Computed values

Calculations on Bi2Na (No. 227) with PET-OMat-S (machine-learned potential) yield a shear modulus (VRH average) of 4.66 GPa, a VRH Young's modulus of 13.34 GPa, an elastic modulus C11 of 33.45 GPa, an elastic modulus C12 of 31.35 GPa, an elastic modulus C44 of 11.02 GPa and a polycrystalline Poisson's ratio ν (Hill average) of 0.431.
Calculations on Ni6PtPd (No. 25) with revPBE yield a net magnetization of 0.59 μ_B/atom.
Calculations on a 2D sheet of SnO (tin monoxide) (+1.6% in-plane uniaxial strain perpendicular to the shortest lattice vector) with PBEsol yield a ⟨dNN⟩ of 2.216 Å, a distance between the outermost atomic planes of 2.354 Å, a minimum first-shell distance around O of 2.216 Å, a maximum first-shell O–neighbour separation r_max of 2.233 Å and an in-plane transverse strain of -1.840 %.
Calculations on ScRbPBr (No. 160) with PBE yield an electron effective mass of 1.39 m_e.
Calculations on VTlCs2F6 (No. 225) with PBE yield a heat of formation of -2.68 eV per atom.
With LDA, we obtain for In4Cu7Ni (No. 164) (at a pressure of 12 GPa) an electronic DOS in a window of about ±0.4 eV centered on the Fermi energy of 0.246 states/eV per atom.
With PBEsol, we obtain for a 2D sheet of GeSe (germanium selenide) (under an in-plane biaxial strain of -2%) (remark: doubtful: the k-points may have missed a band edge, or a crossing of bands) an ionization potential (IP) of 4.01 eV.
Calculations on AgPtMo3W3 (No. 47) with LDA yield a volume per atom of 15.1 Å³/atom.
With PBE+D3(BJ), we obtain for rhombohedral bismuth (No. 166) (remark: doubtful: the k-mesh, or the interpolation on it, may be too coarse) an electronic DOS in a window of about ±0.2 eV centered on the Fermi energy of 0.055 states/eV per atom.
Calculations on ZnSr2TeO6 (No. 12) (ε_biax = +1.5% in the (001) plane, all other strains zero) with PET-MAD-S 1.6+D3(BJ) (machine-learned potential) yield a strain energy of 5.557 meV/atom and a mean in-plane stress (negative in compression) of 4.585 GPa.
With PET-OMAD-S (machine-learned potential), we obtain for alpha-zirconium monosilicide (No. 62) a volume per atom of 17.3 Å³/atom. In experiments on it, the volume is 17.41 Å³/atom (diffraction).
With PBE+D3(BJ), we obtain for Bi2ScSbTe6 (No. 160) (ε_biax = +2.4% in the (0001) plane, all other strains zero) a hole effective mass (harmonic mean over directions) of 0.181 m_e, a strain energy of 9.953 meV/atom and a mean in-plane stress (negative in compression) of 1.993 GPa.
With WC, we obtain for orthorhombic lanthanum titanium trioxide (No. 62) (remark: doubtful: the average over energy may be far from the value at the Fermi level itself, and can even change the other way) an electronic DOS in a window of about ±0.4 eV centered on the Fermi energy of 0.429 states/eV per atom.
Calculations on Cd2Mg5O7 (No. 139) with SevenNet-0 (machine-learned potential) yield a lowest zone-center optical phonon frequency (negative if imaginary) of 63.13 cm-1.
Calculations on Ni2Mo (No. 139) with LDA yield an electronic DOS in a window of about ±0.2 eV centered on the Fermi energy of 0.793 states/eV per atom and a mean Fermi velocity ⟨vF⟩ of 1.806 10⁵ m/s.
Calculations on rutile tin dioxide (biaxially strained by -1.6% in the (001) plane) with PBE+D3(BJ) yield a hole effective mass (harmonic mean over directions) of 1.410 m_e, a strain energy of 6.083 meV/atom and a mean in-plane stress (negative in compression) of -4.702 GPa.
Calculations on CoIr (No. 166) (biaxially strained by -2.4% in the (11-20) plane) with PBEsol yield a lattice parameter a of 2.598 Å, a lattice parameter c of 12.12 Å, a D_calc of 17.33 g/cc, a ⟨dNN⟩ of 2.507 Å, a minimum first-shell distance around Co of 2.507 Å and a maximum first-shell Co–neighbour separation r_max of 2.675 Å.
Calculations on a 2D sheet of ScSbSe2Te (under an in-plane biaxial strain of +2%) with PBE yield a ⟨dNN⟩ of 2.837 Å, a distance between the outermost atomic planes of 6.535 Å, a minimum first-shell distance around Sb of 2.962 Å and a maximum first-shell Sb–neighbour separation r_max of 3.058 Å.
Calculations on Ge5Si7 (No. 8) with PBEsol yield a heat of formation of 0.02 eV per atom.
Calculations on NbAlPbLaO6 (No. 131) with r²SCAN yield a volume per atom of 12.2 Å³/atom.
Calculations on Ga2GeSiO7 (No. 8) with HSE06@PBE yield a calculated minimum direct band gap of 4.922 eV.
Calculations on anatase titanium dioxide (-0.75% axial strain in the [001] direction) with PBE yield a lowest zone-center optical phonon frequency (negative if imaginary) of 115.1 cm-1, an average electronic part of the relative permittivity of 6.722, a mean long-wavelength refractive index of 2.593 and a linear birefringence (e-ray index minus o-ray index) of -0.105. Experimentally, unstrained TiO2 (anatase, I41/amd) has an electronic permittivity of 6.25 (at 600 nm), a refractive index of 2.49 (at 589 nm, bulk) and a size of the birefringence of 0.07 (single crystal, at 589 nm).
With PBEsol, we obtain for InAlSc2Y2N6 (No. 10) an electron effective mass of 0.36 m_e.
With PET-OMat-S (machine-learned potential), we obtain for Ni2PtCoSi4 (No. 6) a volume per atom of 12.9 Å³/atom.